Simulation summary

## ordered KTa0.5Nb0.5O3 [Fm-3m, cubic]
SevenNet-l3i5 (machine-learned potential) results
Debye temperature from elastic constants: 611.8 K

## ordered LiBr0.5I0.5 [I-42d, tetragonal], (110)-oriented surface, film thickness 8.6 Å
r2SCAN results
electron affinity χ: 1.73 eV

## SnSi2N4 [Pm, monoclinic], substitutional Cr on the Si site (site 3 of 4), 1 out of 8
r2SCAN results
calculated largest spacing between adjacent energy levels near the Fermi level: 0.789 eV
calculated energy gap between occupied and unoccupied states: 0.789 eV

## Y8PTe4Se3 [R-3m, rhombohedral], neutral interstitial He, 32-site supercell
r2SCAN results
largest atomic shift in the host crystal: 0.116 Å

## Ti6AuAs2 (titanium gold arsenide) [P31m, trigonal], neutral As vacancy, 27-site supercell
rev-vdW-DF2 results
electronic density of states near the Fermi level (within about 0.4 eV): 1.058 states/eV per atom

## TiV2Ir [Ama2], (110) surface, 7.8 Å film
PBEsol results
surface energy: 3.16 J m-2

## IrNi4 [I4/m], (110) surface, 11.9 Å film
HSE06 results
electronic density of states near the Fermi level (within about 0.2 eV): 0.225 states/eV per atom
spin polarisation near the Fermi level: 3.26 %
largest atomic spin magnetic moment: 1.123 μB

## tungsten mononitride [Pm-3m, cubic]
r2SCAN+SOC results
atomic volume: 11.5 Å^3/atom
measured: WN (P-6m2): volume = 10.23 Å³/atom (diffraction)